Simulation summary

At the PBE+D3(BJ) level, W3ReSe8 (space group #187) (+1.6% uniaxial strain along [11-20]) shows a magnetization M of 0.05 Bohr magnetons per atom.
According to MACE-MPA-0 (machine-learned potential), Hf3Si3N8 (space group #174) (remark: without LO-TO splitting) has a highest-frequency Γ mode without LO–TO splitting of 788 cm^-1.
According to DFT (PBEsol), ordered Ba0.5Sr0.5NbO3 (space group #123) has a mean atomic volume of 13.3 Å³ per atom.
At the DFT (PBEsol) level, Mn6InGaC2 (space group Fm-3m) (no spin) shows a length of lattice vector a of 7.574 angstrom, a crystal density of 8.226 g cm⁻³ and an average distance from each atom to its closest neighbor of 2.050 angstrom.
According to DFT (PBEsol), Co2MoAl (space group #225) has a formation enthalpy of -0.20 eV/atom.
At the HSE06@PBE level, an atomically thin sheet of WSeTe (+0.5% uniaxial strain along a shortest lattice vector) shows an ionisation energy of 4.94 eV.
According to DFT-LDA, TiSnSi2O8 (space group #143) has a mean atomic volume of 17.8 Å³ per atom.
At the DFT-LDA level, SiGa (space group #194) shows a crystal density of 4.717 g cm⁻³, an average distance from each atom to its closest neighbor of 2.589 angstrom, a length of lattice vector a of 3.784 angstrom, a length of lattice vector c of 5.554 angstrom and a minimum distance from Ga to any other atom of 2.589 angstrom.
At the optB88-vdW level, ordered Na0.25Li0.75Ta0.5Nb0.5O3 (space group #8) (+1.5% biaxial strain in the (001) plane) shows a calculated direct band gap of 3.551 eV.
At the PET-OMat-S (machine-learned potential) level, ordered Na0.5Li0.5I3O8 (space group #81) (at 2.5 GPa) shows a mean atomic volume of 14.8 Å³ per atom.
At the DFT (PBE) level, ordered Ge0.5Si0.5O2 (space group #216) shows a mean atomic volume of 19.2 Å³ per atom.
According to mBJ, NaCrSe2 (space group #166) (+1% biaxial strain in the (0001) plane) has a magnetization M of 0.75 Bohr magnetons per atom. In the lab, unstrained NaCrSe2 (R-3m) shows a saturation moment per atom of 0.75 μB (single crystal, in a saturating field, 2 K, SQUID magnetometry).
At the PET-OMAD-S (machine-learned potential) level, α-quartz SiO2 (space group P3221) (-1.5% uniaxial strain along [1-100]) shows a mean atomic volume of 12.7 Å³ per atom. In the lab, unstrained SiO2 (P3221) shows a volume of 12.56 Å³/atom (diffraction).
At the DFT-LDA level, Y2NiO4 (space group #139) shows a magnetization M of 0.08 Bohr magnetons per atom.
At the PBE+D3(BJ) level, wurtzite InSb (space group P63mc) (remark: without LO-TO splitting) shows a highest-frequency Γ mode without LO–TO splitting of 178 cm^-1. When InSb (F-43m) is measured, the highest zone-centre phonon is 179.5 cm⁻¹ (300 K, THz-TDS and far-FTIR reflectivity).
At the HSE06@PBE level, ordered Mg0.5Zn0.5F2 (space group #65) shows a calculated band gap Eg of 7.29 eV.
At the PET-OMat-S (machine-learned potential) level, TaNb3As2Sb2 (space group Pmm2) (remark: without LO-TO splitting) shows a highest-frequency Γ mode without LO–TO splitting of 246 cm^-1.
According to DFT-LDA, 211 MAX phase V2AlC (+2.4% uniaxial strain along [11-20]) has a calculated band gap Eg of 0.00 eV. Experiment gives unstrained V2AlC (MAX phase, P63/mmc) a band gap of 0 eV (a metal, no gap).
According to r2SCAN+SOC, WC-type HfN has a DOS within ~0.2 eV of EF of 0.745 states/eV per atom and a ⟨vF⟩ of 3.474 10⁵ m/s.
At the PET-OMAD-S (machine-learned potential) level, GaAl2As2P (space group #8) (+2.4% uniaxial strain along [100]) shows a strain energy per atom of 4.594 meV atom⁻¹ and a σ_uniaxial (tensile > 0) of 2.795 GPa.
According to PET-OMAD-S (machine-learned potential), Ag2I3 (space group #167) has a formation enthalpy of -0.26 eV/atom.
According to DFT (PBEsol), PbO (space group P42/mmc) has a crystal density of 9.392 g cm⁻³, an average distance from each atom to its closest neighbor of 2.387 angstrom, a length of lattice vector a of 3.468 angstrom, a length of lattice vector c of 6.562 angstrom and a mean Pb-site bond distance (CN = 4) of 2.387 angstrom. In the lab, PbO (phase not stated) shows a density of 9.3 g/cm³.
At the DFT (PBE) level, CuZnInSb2 (space group #47) (at 1.5 GPa) (remark: doubtful) shows a D(EF) of 0.440 states/eV per atom.
At the MACE-MPA-0 (machine-learned potential) level, TaTiN2 (space group #174) (-1.5% biaxial strain in the (0001) plane) shows a mean atomic volume of 10.5 Å³ per atom.